{"compound": "trigonal AlSrLiF6", "space_group": "P-31c, No. 163", "method": "GGA-PBE", "enthalpy of formation [eV atom⁻¹]": -3.58}
{"compound": "β-SiC", "measured": "shear modulus = 168 GPa (β, single crystal, unrelaxed, resolved on {111}<110> slip system, from measured elastic constants), Young's modulus = 440 GPa (3C), Poisson's ratio = 0.19 (β), C11 = 390 GPa (cubic), C12 = 142 GPa (zinc blende (3C, beta), quoted earlier experiment)", "method": "r²SCANh", "modulus of elasticity in shear (isotropic) [GPa]": 207, "isotropic Young's modulus [GPa]": 479, "Poisson coefficient ν in the isotropic approximation": 0.157, "C11 [GPa]": 422, "C12 [GPa]": 138, "C13 [GPa]": 138}
{"compound": "chalcopyrite SnCdAs2", "method": "r²SCAN", "bulk modulus K [GPa]": 55}
{"compound": "rhombohedral Sn4As3", "space_group": "R-3m, No. 166", "method": "r²SCAN0", "remark": "the same as without the splitting, since it is a metal in r²SCAN0", "highest zone-centre mode frequency (LO/TO splitting included) [cm-1]": 184}
{"compound": "cubic MnTlCl3", "method": "LAK", "modulus of elasticity in shear (isotropic) [GPa]": 18.7, "isotropic Young's modulus [GPa]": 48.6, "Poisson coefficient ν in the isotropic approximation": 0.302, "C11 [GPa]": 67.6, "C12 [GPa]": 27.7, "C13 [GPa]": 27.7}
{"compound": "BaPd(IO3)4", "space_group": "P1", "measured": "band gap = 1.97 eV (UV-vis diffuse reflectance)", "method": "PBE0", "calculated Eg^dir [eV]": 4.76}
{"compound": "WOF4", "space_group": "P-1", "measured": "WOF4 (C2/m): formation enthalpy = -1394.4 kJ/mol (298.15 K)", "method": "SCAN", "enthalpy of formation [eV atom⁻¹]": -2.75}
{"compound": "HoIr", "space_group": "Pm-3m", "method": "r²SCAN+rVV10", "remark": "4f moments left out", "Ir spin magnetic moment ms [μ_B]": 0.18}
{"compound": "skutterudite IrAs3", "measured": "a = 8.467 Å", "method": "BLYP", "a [Å]": 8.750}
{"compound": "monoclinic GaTlSe2", "method": "rev-vdW-DF2", "remark": "it relaxed far from the starting structure", "enthalpy of formation [eV atom⁻¹]": -0.55}
{"compound": "scheelite-type MoCaO4", "space_group": "I41/a, No. 88", "measured": "shear modulus = 40 GPa (tetragonal, single crystal, 298 K, Hill average of single-crystal constants, adiabatic, ultrasonic pulse), Young's modulus = 103 GPa, Poisson's ratio = 0.29, C11 = 144.7 GPa (single crystal), C12 = 66.4 GPa (tetragonal, single crystal, 298 K), C13 = 46.6 GPa (tetragonal, single crystal, 298 K)", "method": "r²SCAN+D3", "modulus of elasticity in shear (isotropic) [GPa]": 42.3, "isotropic Young's modulus [GPa]": 109, "Poisson coefficient ν in the isotropic approximation": 0.293, "C11 [GPa]": 158, "C12 [GPa]": 69.6, "C13 [GPa]": 51.5}
{"compound": "monoclinic Al6BeO10", "space_group": "P21/c, No. 14", "method": "GGA-PBEsol", "a [Å]": 8.942, "b lattice parameter [Å]": 13.852, "c-axis length [Å]": 9.575, "∠(a, c) [deg]": 90.03}
{"compound": "scheelite-type MoBaO4", "space_group": "I41/a, No. 88", "system": "at the r²SCAN equilibrium geometry", "measured": "optical gap = 4.43 eV (at an unstated temperature, by optical absorption, on a single crystal)", "method": "QSGW with the vertex", "calculated Eg [eV]": 7.31}
{"compound": "rock-salt SrO", "space_group": "Fm-3m", "measured": "static permittivity = 13.3 (273 K, at 2 MHz)", "method": "revPBE", "static k value": 22.8}
{"compound": "orthorhombic Os2Si3", "space_group": "Pbcn, No. 60", "measured": "formation enthalpy = -49.5 kcal/mol, or -0.429 eV/atom (298 K)", "method": "BLYP", "enthalpy of formation [eV atom⁻¹]": -0.25}
{"compound": "rhombohedral InO3H3", "space_group": "R-3, No. 148", "system": "at the r²SCAN equilibrium geometry", "measured": "InO3H3 (Im-3): band gap = 5.15 eV", "method": "r²SCAN with independent particles and HSE06's gap, where absorption reaches 1 per μm", "remark": "by direct transitions alone, 0.65 eV above the indirect gap", "calculated optical bandgap (Eg^opt) [eV]": 5.28}